compound; symmetry; theory; result; experiment
hexagonal HfZn2; P6/mmm, No. 191; PET-MAD-S 1.6 (machine-learned potential); mean atomic volume 16.3 Å³/atom; HfZn2 (Fd-3m): volume = 16.34 Å³/atom (diffraction)
cubic CdZn3Te4; P-43m, No. 215; PET-OMat-S (machine-learned potential); ΔHf -0.46 eV/atom; -
tetragonal MgCo2Al3; P4/mmm, No. 123; r2SCAN; "electronic density of states near the Fermi level (within about 0.2 eV) 0.439 states/eV per atom; direction-averaged Drude plasma frequency 4.798 eV; intraband plasma energy for polarisation parallel to the basal plane 4.381 eV; c-axis Drude plasma frequency 5.538 eV; orientation-averaged ρλ product 12.56 10⁻¹⁶ Ω m²; basal-plane ρλ 14.51 10⁻¹⁶ Ω m²"; -
trigonal HgGaTeI; P3m1, No. 156; HSE06+D3; "lattice parameter along the a axis 4.148 Å; length of lattice vector c 9.108 Å; density ρ 6.422 g cm⁻³; ⟨dNN⟩ 2.669 Å; average distance from Te to its 3 nearest neighbors 2.685 Å"; -